First-principles data

## NbPt2Al in Fm-3m, #225
r²SCAN results
cell volume per atom: 16.0 A^3/atom

## MoCuAl2 in P4/mmm, #123, biaxial ε∥ = -2.4%, (100) plane
r²SCAN results
cell volume per atom: 13.6 A^3/atom

## Mo2As2P in Amm2, #38
MACE-MPA-0 (machine-learned potential) results
cell volume per atom: 16.5 A^3/atom

## TaP in I41md, #109, under uniaxial strain of -1% in the [001] direction
HSE results
cell volume per atom: 15.5 A^3/atom

## Ti2NbMo5 in P4/mmm, #123
r²SCAN results
cell volume per atom: 15.9 A^3/atom

## Fr3KBr4 in Cmmm, +3% uniaxial strain along [010]
GGA-PBEsol results
cell volume per atom: 47.0 A^3/atom

## SrLi6Zn4 in P-6m2, #187
vdW-DF-C09 results
cell volume per atom: 18.7 A^3/atom

## h-BN, biaxial ε∥ = -1.5%, (0001) plane
DFT-LDA results
cell volume per atom: 8.3 A^3/atom
experimental value: unstrained BN (P63/mmc): volume = 9.04 Å³/atom (diffraction)